First-principles data

At the HSE06 hybrid DFT level, trigonal aluminum tungsten oxide Al<sub>2</sub>WO<sub>6</sub> [P-31m] shows a calculated bandgap energy of 3.82 eV. According to HSE06 hybrid DFT, monoclinic MgSr<sub>2</sub>TeO<sub>6</sub> [C2/m] has a calculated bandgap energy of 4.58 eV. At the HSE06 hybrid DFT level, orthorhombic AgSrSF [Cmme] shows a calculated bandgap energy of 2.81 eV. According to DFT (PBE), cubic Li-Pt-Ga compound LiPt<sub>2</sub>Ga [Fm-3m] has a calculated bandgap energy of 0.00 eV. According to r2SCAN meta-GGA, tetragonal beryllium aluminum sulfide BeAl<sub>2</sub>S<sub>4</sub> [I-4] has a calculated bandgap energy of 3.37 eV. According to r2SCAN+rVV10, trigonal barium metavanadate [P-31m] has a calculated bandgap energy of 1.87 eV. According to DD-r2SCANH with spin-orbit coupling, Be9Te6Se2Br2 [Pmm2] has a calculated bandgap energy of 2.75 eV. At the optB86b-vdW level, monoclinic zinc phosphorus trisulfide [C2/m] shows a calculated bandgap energy of 1.94 eV. As measured, it has a band gap of 3.5 eV. According to an optimally tuned hybrid with spin-orbit coupling, cubic cesium tin oxide Cs<sub>2</sub>Sn<sub>2</sub>O<sub>3</sub> [I2<sub>1</sub>3] has a calculated bandgap energy of 2.93 eV. At the r2SCAN meta-GGA level, hexagonal Sr-Cu-Al compound Sr<sub>3</sub>CuAl<sub>5</sub> [P-62m] shows a calculated bandgap energy of 0.00 eV. At the HSE06 hybrid DFT level, tetragonal PZT 50/50 [I4mm] shows a calculated bandgap energy of 3.44 eV. According to HSE06 hybrid DFT, trigonal potassium scandium molybdate [P-3m1] has a calculated bandgap energy of 5.18 eV. At the HSE06+D3 level, tetragonal copper titanium sulfide Cu<sub>4</sub>TiS<sub>4</sub> [I-42m] shows a calculated bandgap energy of 2.40 eV. According to DFT-LDA, rhombohedral YAlB<sub>2</sub>O<sub>6</sub> [R-3] has a calculated bandgap energy of 5.47 eV. At the r2SCAN+rVV10 level, Ta2SiO7 [C2] shows a calculated bandgap energy of 3.54 eV. At the r2SCAN meta-GGA level, tetragonal Pd-Pb compound Pd<sub>4</sub>Pb [I4/m] shows a calculated bandgap energy of 0.00 eV.